Within AM05, CoNi3Al4 (space group Im-3m) (under biaxial strain of +1% in the (001) plane) is found to have a density of states N(E) averaged over approximately E_F ± 0.2 eV of 0.600 states/eV per atom, a spin polarisation near the Fermi level of -15.44 % and a maximum site-projected spin moment of 0.430 Bohr magnetons.

Within SCAN, CaGa2 (space group Fd-3m) is found to have a calculated energy gap of 0.00 eV.

Within RPBE, ScBN2 (space group I41/amd) (at 5 GPa) (remark: doubtful: it includes the strain energy of another functional's geometry) is found to have a ΔH relative to P3m1 of -87.95 meV/atom.

Within MACE-MPA-0 (machine-learned potential), ZrTaSi2 (space group Pm) is found to have a formation energy per atom of -0.69 eV atom⁻¹.

Within DFT-PBE, Dy5Co2Bi (space group I4/mcm) is found to have a formation energy per atom of -0.35 eV atom⁻¹.

Within MACE-MPA-0 (machine-learned potential), Ta2VC2Si (space group I4mm) is found to have a formation energy per atom of -0.33 eV atom⁻¹.

Within DFT-PBEsol, MgS (space group P63mc) is found to have a calculated energy gap of 3.33 eV.

Within DFT-PBEsol, ZrTi2PdSi4 (space group Pmmm) is found to have a density of states N(E) averaged over approximately E_F ± 0.2 eV of 0.635 states/eV per atom.

HfVO4 (space group P21/c) (-1.6% [010] uniaxial strain) was studied in DFT-PBEsol, where its unit-cell edge length a equals 5.566 Å, its unit cell dimension b equals 4.617 Å, its c-axis lattice parameter equals 5.586 Å, its crystal density equals 7.424 g cm⁻³, its mean nearest-neighbour distance equals 1.935 Å and its shortest O–neighbor distance in the first coordination shell equals 1.899 Å.

ordered InP0.8As0.2 (space group R3m) was studied in DFT (LDA), where its electron effective mass equals 0.04 m₀.

Within PET-OMat-S (machine-learned potential), rock-salt PbSe is found to have a Hill-averaged shear modulus G_H of 22.38 GPa, an aggregate Young's modulus Y (VRH) of 57.11 GPa, an elastic stiffness constant C11 of 105.9 GPa, an elastic stiffness constant C12 of 10.76 GPa, an elastic stiffness constant C44 of 12.78 GPa and a Voigt-Reuss-Hill Poisson ratio ν_VRH of 0.276. In the lab, it shows a shear modulus of 25.3 GPa (300 K, from measured sound speeds, ultrasonic pulse-echo), a Young's modulus of 65.2 GPa (300 K, from measured sound speeds, ultrasonic pulse-echo), a C11 of 123.7 GPa (rock salt, 298 K), a C12 of 19 GPa (cubic), a C44 of 15.91 GPa (298 K) and a Poisson's ratio of 0.27 (polycrystal, PECS sintered).

In3Te2S (space group I4/mmm) (3 GPa) was studied in DFT-r2SCAN, where its volume equals 26.4 Å3/atom.

Within PET-OMAD-S (machine-learned potential), In2Ga3AuSb6 (space group P3m1) is found to have a volume of 30.5 Å3/atom.

Within DFT-r2SCAN, Ti2CuAl (space group Cmmm) (+2.4% [100] uniaxial strain) is found to have a calculated energy gap of 0.00 eV.

Within DFT-PBE, hcp Ag (space group P63/mmc) (under biaxial strain of -3.6% in the (0001) plane) is found to have a volume of 17.1 Å3/atom. In experiments on unstrained Ag (P63/mmc), the volume is 17.81 Å³/atom (diffraction).

Within MACE-MPA-0 (machine-learned potential), SrMgTe2 (space group P4/mmm) is found to have a bulk modulus of 37 GPa.